First-principles data

According to r2SCAN, SrCd₂ [P6₃/mmc, No. 194] has a mean atomic volume of 27.4 Å³ per atom. Experimentally, SrCd2 (Imma) has a volume of 28.46 Å³/atom (diffraction). At the HSE06 level, orthorhombic CaZrO₃ shows a calculated bandgap of 5.64 eV. At the r2SCAN level, CsGaF₄ [P4/mmm, No. 123] shows a mean atomic volume of 16.2 Å³ per atom. According to HSE06+D3, YI₃ [R3̄, No. 148] has a mean atomic volume of 39.7 Å³ per atom. Measurements on it find a volume of 42.23 Å³/atom (293 K, diffraction). According to r2SCAN, CaLaNiH₅ [I4mm, No. 107] has a ΔHf of -0.56 eV per atom. At the Boltzmann equation in r²SCAN level, Mg₂HgF₆ [P3̄1m, No. 162] shows a fractional contribution of intermode tunnelling to κph at T = 300 K from the phonon Boltzmann equation in r2SCAN of 8 %, a directionally averaged lattice contribution to the thermal conductivity at 300 K (DFT, r2SCAN) of 4.5 W/m-K, a highest-to-lowest directional ratio of lattice thermal conductivity κl at 300 K obtained by solving the BTE with r2SCAN force constants of 1.28, a minimum over directions of the lattice thermal conductivity κl at 300 K from r2SCAN Boltzmann transport of 3.79 W/m-K and a mean fractional phonon linewidth ⟨Γ/ω⟩ at T = 300 K from r²SCAN of 2.7 %. At the Boltzmann equation in PET-MAD, on a structure that the potential relaxed and DFT didn't level, TlCa₆Cl₁₃ [R3̄, No. 148] (temperature: 300) shows a ratio of coherences' conductivity κC to total lattice thermal conductivity at 300 K (Boltzmann equation, machine-learned force field) of 43 %, a relative weight of the four-phonon channel in the scattering of phonons that carry heat, from MLIP-based Boltzmann transport at 300 K of 15 % and a phonon mean-free-path at a normalised accumulated thermal conductivity of 0.5 at 300 K (Peierls–Boltzmann equation, ML interatomic potential) of 5.7 nm. At the r²SCAN+rVV10 level, Ca(SCN)2 [C2/m] (remark: without LO-TO splitting) shows a highest optical phonon frequency at Γ of 2093 cm^-1.